Calculated properties

* Cu₂GaGe in P2₁/m, #11, non-spin-polarized: r²SCAN V/N 15.5 Å^3/atom
* O₄RaRu in I4₁/amd, #141: r²SCAN V/N 17.9 Å^3/atom
* CaSSb₂Se₃ in Pnma, #62, non-spin-polarized: r2SCAN+rVV10 V/N 28.0 Å^3/atom
* CoBi3 in R32: r2SCAN+rVV10 V/N 28.7 Å^3/atom
* As₆MoSn₃ in P2₁, #4: r2SCAN+rVV10 V/N 21.8 Å^3/atom
* GeInSi in P2/m, #10: r²SCAN V/N 23.3 Å^3/atom
* Cr₃O₁₂V₅ in I2₁3, #199: r2SCAN+U V/N 10.3 Å^3/atom
* RuSe2 in P21/m: r2SCAN+rVV10 V/N 20.1 Å^3/atom [experiment: RuSe2 (Pa-3): volume 17.41 Å³/atom (diffraction)]
* CoNi₃O₄ in I4/mmm, #139: HSE V/N 9.2 Å^3/atom
* Ag₂HfO₅V in Pna2₁, #33: r2SCAN+U V/N 15.2 Å^3/atom
* B₂Mn₆Si in Immm, #71: r²SCAN V/N 10.5 Å^3/atom
* GeN₄Si₂ in Pnma, #62: r²SCAN V/N 11.3 Å^3/atom